{"formula": "ordered Mg₀.₅Zn₀.₅O", "sg": "C2/m, No. 12", "case": "biaxially strained by +3% in the (001) plane, cell otherwise fixed", "xc": "HSE", "calculated band gap E_g [eV]": 3.49, "experiment": "Mg0.5Zn0.5O (alloy, P63mc): band gap = 4.5 eV (film)"}
{"formula": "Mn₂NiO₈", "sg": "P3̄, No. 147", "case": "all spins aligned parallel", "xc": "r2SCAN+rVV10", "magnetic moment [μ_B/atom]": 0.18}
{"formula": "ordered In₀.₅Ga₀.₅Al₂NAs₂", "sg": "C2/m, No. 12", "xc": "vdW-DF-cx", "calculated band gap E_g [eV]": 0.00}
{"formula": "CuCdGe₂As₄", "sg": "I4̄, No. 82", "xc": "EV93", "mean density of states in a window of roughly ±0.2 eV centred on E_F [states/eV per atom]": 0.488}
{"formula": "NbZrW2C4", "sg": "P-1", "xc": "r2SCAN+rVV10+SOC", "mean density of states in a window of roughly ±0.4 eV centred on E_F [states/eV per atom]": 0.360}
{"formula": "Ta5Mo3", "sg": "P4/mmm", "xc": "HSE", "mean atomic volume [Å³ per atom]": 16.9}
{"formula": "ordered CdSe₀.₅S₀.₅", "sg": "Pmc2₁, No. 26", "xc": "GW (G0W0@PBEsol)", "calculated min. direct gap [eV]": 1.497, "median optical excitation energy [eV]": 5.848}
{"formula": "UPtGa₅", "sg": "P4/mmm, No. 123", "xc": "GGA-PBEsol", "remark": "doubtful", "magnetic moment [μ_B/atom]": 0.10}